Simulation summary

We ran revPBE+D3(BJ) on ordered Mg0.75Zn0.25O (P4/mmm, #123) (uniaxial [001] strain of -3%) and found that its average volume per atom is 9.3 Å3/atom.

When In5GaAlN7 (R3m, #160) (-1.2% (0001) biaxial strain) is calculated with MACE-MPA-0 (machine-learned potential), the average volume per atom is 14.4 Å3/atom.

We ran MACE-MPA-0 (machine-learned potential) on fcc iron (Fm-3m, #225) (remark: not the ground state) and found that its average volume per atom is 10.3 Å3/atom. When it is measured, the volume is 11.58 Å³/atom (diffraction).

We ran PET-OMAD-S (machine-learned potential) on Lu2In3Ga3 (Pmm2) and found that its average volume per atom is 20.7 Å3/atom.

We ran r2SCAN on Cd4CBr4 (I4/mmm, #139) and found that its average volume per atom is 21.9 Å3/atom.

We ran PBEsol on ordered Sn0.25Ge0.75S (Pm, #6) and found that its average volume per atom is 20.7 Å3/atom.

When ordered W0.5Mo0.5SeTe (P3m1, #156) (uniaxial [11-20] strain of -1.5%) is calculated with rev-vdW-DF2, the average volume per atom is 22.7 Å3/atom.

When antiperovskite Sc3SnC is calculated with r2SCAN, the average volume per atom is 18.6 Å3/atom.

When BiSbSe2Te (R3m) is calculated with r2SCAN+D3(BJ), the average volume per atom is 29.8 Å3/atom.

When ordered Mg0.5Zn0.5O (P3m1, #156) is calculated with SevenNet-l3i5 (machine-learned potential), the average volume per atom is 12.3 Å3/atom.

When CuNiRh4S8 (F-43m, #216) is calculated with MACE-MPA-0 (machine-learned potential), the average volume per atom is 16.8 Å3/atom.

We ran PET-OMAD-S (machine-learned potential) on ZrO2 (Pca21) (-1% biaxial strain in the (001) plane) and found that its average volume per atom is 11.1 Å3/atom. In the lab, unstrained ZrO2 (Pca21) shows a volume of 11.28 Å³/atom (diffraction).

When β-cristobalite silica (Fd-3m, #227) (uniaxial [111] strain of -2.4%) is calculated with Vashishta (force field), the average volume per atom is 17.0 Å3/atom. Experiment gives unstrained SiO2 (Fd-3m) a volume of 15.04 Å³/atom (diffraction).

We ran PBE on Si4Ge3C (P-43m, #215) (uniaxial [111] strain of +3%) and found that its average volume per atom is 18.8 Å3/atom.

We ran PBE on magnesium germanium phosphide (I-42d, #122) and found that its average volume per atom is 22.9 Å3/atom.

When KLuAg8Sb4 (C2/m, #12) (at 3 GPa) is calculated with PET-OMAD-S (machine-learned potential), the average volume per atom is 20.5 Å3/atom.

We ran PBE on Bi2CoAlO6 (P4/mmm, #123) and found that its average volume per atom is 11.0 Å3/atom.

We ran MACE-MPA-0 (machine-learned potential) on SnSi5C2 (Cm) (+1.5% biaxial strain in the (001) plane) and found that its average volume per atom is 16.7 Å3/atom.

When hexagonal molybdenum phosphide (-2.4% (0001) biaxial strain) is calculated with WC, the average volume per atom is 13.8 Å3/atom. When unstrained MoP (P-6m2) is measured, the volume is 14.35 Å³/atom (diffraction).

We ran MACE-MPA-0 (machine-learned potential) on delafossite CuTaN2 (R-3m) (-2.4% biaxial strain in the (0001) plane) and found that its average volume per atom is 12.3 Å3/atom. Experiment gives unstrained CuTaN2 (R-3m) a volume of 12.38 Å³/atom (293 K, diffraction).

When Al2SeS (P-6m2) is calculated with r2SCAN+D4, the average volume per atom is 23.4 Å3/atom.

When fluorite-type strontium fluoride (+0.8% (110) biaxial strain) is calculated with PBE+D3(BJ), the average volume per atom is 16.4 Å3/atom. In experiments on unstrained SrF2 (Fm-3m), the volume is 16.26 Å³/atom (diffraction).

We ran PET-OMAD-S (machine-learned potential) on TiVC2 (R-3m) and found that its average volume per atom is 9.2 Å3/atom.

We ran vdW-DF-C09 on cubic sodium niobate and found that its average volume per atom is 12.3 Å3/atom. Experimentally, it has a volume of 12.24 Å³/atom (diffraction).

We ran rev-vdW-DF2 on CTe3O (Cm, #8) and found that its average volume per atom is 22.2 Å3/atom.

We ran PBE on rock-salt ScP (Fm-3m) and found that its average volume per atom is 18.8 Å3/atom. In experiments on it, the volume is 18.74 Å³/atom (diffraction).

When IrRh (Pmmm, #47) (uniaxial [001] strain of -1%) is calculated with PET-MAD-S 1.6 (machine-learned potential), the average volume per atom is 13.9 Å3/atom.

When BAl3N4 (C2/m, #12) is calculated with PBEsol, the average volume per atom is 9.4 Å3/atom.

When Co4SnP (P-6m2, #187) (at 16 GPa) is calculated with PBE, the average volume per atom is 11.3 Å3/atom.

We ran PBE+D3(BJ) on In3Ga5Te3Se5 (P3m1) and found that its average volume per atom is 28.2 Å3/atom.

When NaInTe2 (I4/mcm) (at 2 GPa) is calculated with r2SCAN, the average volume per atom is 29.5 Å3/atom. As measured, NaInTe2 (I4/mcm) at ambient pressure has a volume of 31.53 Å³/atom (diffraction).

We ran PBEsol on ZnSbAsO (P4/nmm, #129) and found that its average volume per atom is 16.7 Å3/atom.